r2SCAN meta-GGA gives chalcopyrite copper indium telluride a lattice constant a of 6.238 angstrom and a unit-cell parameter c of 12.449 angstrom. Experiment gives CuInTe2 (I-42d) a = 6.179, c = 12.365 Å (chalcopyrite, 298 K).
revPBE gives scheelite-type SrMoO4 (space group I41/a) a static k value of 11.3. As measured, it has a static permittivity of 9.49 (ceramic, microwave frequency).
RPBE predicts that the Hf-Au compound Hf₂Au (space group I4/mmm) has a V/N of 21.1 Å³ per atom. Experimentally, Hf2Au (I4/mmm) has a volume of 20.19 Å³/atom (diffraction).
revPBE+D3 predicts that iron aluminate spinel (remark: D3 may have made this false) has a formation energy per atom of -2.40 eV per atom. When it is measured, the formation enthalpy is -470 kcal/mol (298 K).
r2SCAN+U predicts that perovskite O₃TiY (space group Pnma) has an elastic constant C33 of 290 GPa, an elastic constant C44 of 70.7 GPa and an elastic constant C66 of 94.7 GPa.
BEEF-vdW predicts that layered perovskite strontium orthotitanate has a V/N of 14.0 Å³ per atom. Measurements on it find a volume of 13.58 Å³/atom (diffraction).
PBE0 gives half-Heusler lithium zinc nitride (structure relaxed at the r²SCAN level) a calculated E_gap of 2.55 eV. When it is measured, the band gap is 1.98 eV (photoacoustic spectroscopy).
PBE0 gives rutile (titanium dioxide) a V/N of 10.3 Å³ per atom. When TiO2 (P42/mnm) is measured, the volume is 10.40 Å³/atom (diffraction).
HSE06+D3 predicts that CrF2 (space group P21/c) (remark: D3 may have made this false) has a formation energy per atom of -2.82 eV per atom. Experimentally, it has a formation enthalpy of -181 kcal/mol (single crystal, 298 K).
revPBE+D3 gives CrC6O6 (space group Pnma) (remark: D3 may have made this false) a lattice constant a of 11.674 angstrom, a lattice parameter b of 11.061 angstrom and a unit-cell parameter c of 6.277 angstrom. As measured, it has a = 11.474, b = 10.894, c = 6.189 Å (11 K, diffraction, on the paper's own axes).
r2SCAN+D3 predicts that bismuthinite (bismuth sulfide) (space group Pnma) has a calculated smallest direct gap of 1.68 eV. Experimentally, Bi2S3 (Pnma) has a smallest direct gap of 1.7 eV (electrodeposited film).
r2SCAN+D4 predicts that aluminum chloride (space group C2/m) has a formation energy per atom of -1.83 eV per atom. Measurements on it find a formation enthalpy of -704 kJ/mol (298 K).
revTPSS gives Na₂O₁₂Se₄Zn₃ (space group C2/c) a formation energy per atom of -1.16 eV per atom.
r2SCAN+D3 gives potassium tetraborate (space group P1̄) a lattice constant a of 6.474 angstrom, a lattice parameter b of 9.510 angstrom, a unit-cell parameter c of 10.355 angstrom, a unit-cell parameter α of 89.48 °, a ∠(a, c) of 77.23 ° and a γ of 78.73 °.
BLYP predicts that europium oxysulfate (space group C2/c) has a formation energy per atom of -2.33 eV per atom.
rVV10 gives copper aluminate spinel a local spin moment on Cu of 0.62 Bohr magnetons.